Computed values

formula  symmetry  system  lab value  theory  remark  result
SnCa₂Ba₄GeTe₈  C2/m, #12  applied [001]–[010] shear of +4.5%  -  HSE06  -  calculated Eg (direct) 2.098 eV
SnGe₂SiSe₈  P4̄, #81  +0.5% biaxial strain parallel to (100)  -  HSE12  -  calculated Eg (direct) 3.026 eV
strontium peroxide  Pnma, #62  under 10 GPa pressure  -  rMS-RPBEl  -  calculated Eg (direct) 4.287 eV
scheelite lanthanum niobate  -  -  LaNbO4 (C2/c): optical gap = 4.35 eV (from a fit that allows for excitons, at an unstated temperature, by diffuse reflectance, on a powder)  HSE06  -  calculated Eg (direct) 5.948 eV
C₆H₂B₂Cl₂O₄  P1̄, #2  under 2 GPa pressure  -  GW (G₀W₀@r2SCAN)  -  calculated Eg (direct) 5.738 eV
CBr₃F₃Ge  C2/m, #12  -  -  HSE06+D3  -  calculated Eg (direct) 4.911 eV; hole conductivity effective mass (directional harmonic mean) 2.164 m₀
Hg₆S₄SeTe  P3m1, #156  [112̄0] axis strained uniaxially by -2%  -  PBE0  doubtful  calculated Eg (direct) 0.762 eV
CaH₂Te₂  P3̄m1, #164  -  -  HISS  -  calculated Eg (direct) 3.534 eV
Au2MoO4  Fd-3m  -  -  PBE0  -  calculated Eg (direct) 2.696 eV
selenium trioxide  P4̄2₁c, #114  under 6 GPa pressure  -  DD-RSH-CAM  -  calculated Eg (direct) 6.094 eV
Al₆BAs₇  R3m, #160  -  -  PBEsol  -  calculated Eg (direct) 0.325 eV
InScS₂  R3m, #160  under 2 GPa pressure  -  r2SCAN  -  calculated Eg (direct) 1.632 eV
C₁₀H₂F₄O₂S  P1̄, #2  under 4 GPa pressure  -  r2SCAN+D4  -  calculated Eg (direct) 3.409 eV
In₂LaNaCl₆  R3, #146  -  -  B3PW91  -  calculated Eg (direct) 5.162 eV
Ge₄STe₃  R3m, #160  -0.5% biaxial strain parallel to (0001)  -  r2SCAN  -  calculated Eg (direct) 0.388 eV
GaAl2Sb3  P3m1  -  -  MGGAC  -  calculated Eg (direct) 1.615 eV
TaYN₂O  Pmc2₁, #26  under 10 GPa pressure  TaYN2O (alloy, Pnma) at ambient pressure: band gap = 2.1 eV (diffuse reflectance)  HSE06  -  calculated Eg (direct) 3.193 eV
C3H3BrN2O3  P21/m  -0.5% biaxial strain in the (001) plane  -  LDA  -  calculated Eg (direct) 3.097 eV
TiBaAs₂O₈  P3̄, #147  +1.5% biaxial strain parallel to (0001)  -  r2SCAN+rVV10  -  calculated Eg (direct) 3.410 eV
Zn₄CdMgO₆  P3, #143  -1.5% biaxial strain parallel to (0001)  -  HSE06  -  calculated Eg (direct) 2.543 eV; E(ε) − E(0) 3.861 meV atom⁻¹; mean in-plane stress (negative in compression) -3.170 GPa
chalcopyrite copper aluminum diselenide  I4̄2d, #122  -  band gap = 2.7 eV  SCAN  -  calculated Eg (direct) 1.477 eV
lithium azide  R3̄m, #166  -  -  HSEsol  -  calculated Eg (direct) 5.409 eV
C16H24B2P2  P-1  at 1 GPa  -  mBEEF  -  calculated Eg (direct) 4.275 eV
Sn₄CaSe₅  R3̄m, #166  applied [0001]–[112̄0] shear of +3.6%  -  HSE06  -  calculated Eg (direct) 0.216 eV; E(ε) − E(0) 4.704 meV atom⁻¹; tangential stress 1.640 GPa
GaCaNO  Pca2₁, #29  -  -  PBEsol  -  calculated Eg (direct) 1.902 eV
magnesium acetylide  P4₂/mnm, #136  (100) biaxial strain, ε∥ = +3%, ε⊥ = 0  -  HLE17  -  calculated Eg (direct) 3.796 eV
nitrogen  C2/c, #15  under 4 GPa pressure  N2 (Pa-3): optical gap = 8.5 eV (film, 6 K, VUV absorption)  DD-r2SCANH  -  calculated Eg (direct) 13.24 eV
germanium tetrafluoride  I4̄3m, #217  -  -  LDA  -  calculated Eg (direct) 5.192 eV
LiMgPdSn-type AlCoFeTi  -  -  -  HSE06  -  calculated Eg (direct) 1.436 eV
In₂BiLaO₆  Pmn2₁, #31  -1% biaxial strain parallel to (010)  -  HSE06  -  calculated Eg (direct) 4.100 eV; median ħω of optical transitions 7.971 eV
Ba4Au2BiP  Pmmm  +3.38% shear strain between [001] and [010]  -  r2SCAN+D3(BJ)  -  calculated Eg (direct) 0.799 eV
BiInCs₂I₆  R3, #146  applied [11̄00]–[0001] shear of +1.5%  -  B3LYP  doubtful: the cells may differ in a second way, such as a distortion that only some of them made, so their differences needn't come from the stated change  calculated Eg (direct) 1.249 eV